| compound | space group | system | functional | remark | volume [Å³ per atom] | experimental value |
|---|---|---|---|---|---|---|
| orthorhombic intermetallic SrHg2Al2 | Fmmm | - | AM05 | - | 23.0 | - |
| tetragonal Ag1 As1 Ga2 Te2 | I-4m2 | - | hybrid DFT (HSE06) | - | 28.0 | - |
| orthorhombic Al4 As4 Ga1 Sb1 | Imm2 | at 6 GPa | DFT (PBEsol) | - | 22.2 | - |
| B20 RuGe | P213 | +1% uniaxial strain along [110] | DFT (r2SCAN) | - | 14.4 | - |
| orthorhombic BaEuIr2Ge6 (barium europium iridium germanide) | Amm2 | - | DFT (PBEsol) | - | 20.0 | - |
| orthorhombic YB2 (yttrium boride) | Cmcm | - | HSE12+SOC | - | 13.9 | YB2 (P6/mmm): volume 11.98 Å³/atom (diffraction) |
| hexagonal intermetallic ZrCuIn | P6_3mc | - | HSEsol | - | 18.5 | - |
| rhombohedral CrPtS2 (chromium platinum sulfide) | R-3m | - | DFT (r2SCAN) | doubtful: it relaxed to a cell whose proportions differ from the given one's by over 8% | 17.5 | - |
| orthorhombic intermetallic VCo3Ga2 | Cmmm | - | MACE-MPA-0 (machine-learned potential) | doubtful: it relaxed to a cell whose proportions differ from the given one's by over 8% | 12.0 | - |
| rhombohedral Mo2SnN (molybdenum tin nitride) | R3m | - | hybrid DFT (HSE06) | - | 14.6 | - |
| trigonal intermetallic Ir2Ni | P-3m1 | - | vdW-DF2 | - | 14.7 | - |
| hexagonal SrAuAs (strontium gold arsenide) | P6_3/mmc | - | PET-OMAD-S (machine-learned potential) | - | 24.1 | - |
| orthorhombic Ti3C (titanium carbide) | Immm | - | DFT (r2SCAN) | - | 14.6 | - |
| YScGaN3 | P3m1 | +1% uniaxial strain along [1-100] | DFT (r2SCAN) | - | 11.8 | - |
| K3NaMoWO8 | P3m1 | -0.5% uniaxial strain along [11-20] | DFT (r2SCAN) | - | 17.0 | - |
| cubic intermetallic Rh2ZnAl | Fm-3m | - | DFT-LDA | - | 12.8 | - |